With PET-MAD-S 1.6 (machine-learned potential), we obtain for InGaAlAs3 (P3m1) (remark: without LO-TO splitting) a highest Γ-point phonon frequency of 378 cm-1.
Calculations on B2 cobalt aluminide with PBEsol (remark: without LO-TO splitting) yield a highest Γ-point phonon frequency of 341 cm-1.
With SevenNet-0 (machine-learned potential), we obtain for monoclinic Hf2TiSnO8 (P2) (remark: without LO-TO splitting) a highest Γ-point phonon frequency of 740 cm-1.
With MACE-MPA-0 (machine-learned potential), we obtain for hexagonal AlPbO2 (P6_3/mmc) (remark: without LO-TO splitting) a highest Γ-point phonon frequency of 975 cm-1.
With MACE-MPA-0 (machine-learned potential), we obtain for WC2 (P6222) (remark: without LO-TO splitting) a highest Γ-point phonon frequency of 583 cm-1.
With SevenNet-0 (machine-learned potential), we obtain for tetragonal CeRu2Si2 (I4/mmm) (biaxial ε∥ = -1%, (001) plane) (remark: without LO-TO splitting) a highest Γ-point phonon frequency of 351 cm-1.
Calculations on hexagonal ZrWC2 (P-6m2) (biaxial ε∥ = -1%, (0001) plane) with PET-OMat-S (machine-learned potential) (remark: without LO-TO splitting) yield a highest Γ-point phonon frequency of 699 cm-1.
Calculations on WMo2 (P-3m1) (+3% uniaxial strain along [0001], other dimensions held) with EAM (force field) (remark: without LO-TO splitting) yield a highest Γ-point phonon frequency of 246 cm-1.
With PBEsol, we obtain for a freestanding sheet of molybdenum ditelluride (remark: without LO-TO splitting) a highest Γ-point phonon frequency of 295 cm-1.
Calculations on trigonal RuAl2 (P-3m1) with SevenNet-0 (machine-learned potential) (remark: without LO-TO splitting) yield a highest Γ-point phonon frequency of 418 cm-1.
With PBEsol, we obtain for hexagonal-diamond germanium (remark: without LO-TO splitting) a highest Γ-point phonon frequency of 290 cm-1. As measured, it has a highest zone-centre phonon of 299 cm⁻¹ (4-layer polytype, powder, Raman).
With PBE+D3(BJ), we obtain for rhombohedral AlBiO3 (R-3) (biaxial ε∥ = +2.4%, (0001) plane) (remark: without LO-TO splitting) a highest Γ-point phonon frequency of 675 cm-1.
Calculations on C (Fd-3m) (+3% biaxial strain in the (110) plane) with AIREBO (force field) (remark: without LO-TO splitting) yield a highest Γ-point phonon frequency of 1559 cm-1. Measurements on unstrained C (diamond, Fd-3m) find a highest zone-centre phonon of 1332 cm⁻¹ (single crystal, T2g, Raman).
Calculations on double perovskite cesium silver indium bromide with PBEsol+D3(BJ) (remark: without LO-TO splitting) yield a highest Γ-point phonon frequency of 188 cm-1.
With MACE-MPA-0 (machine-learned potential), we obtain for Hf2VRh (P4/mmm) (remark: without LO-TO splitting) a highest Γ-point phonon frequency of 219 cm-1.
With PBEsol, we obtain for Na2HCl (R-3m) (-2.4% biaxial strain in the (0001) plane, other dimensions held) (remark: without LO-TO splitting) a highest Γ-point phonon frequency of 695 cm-1.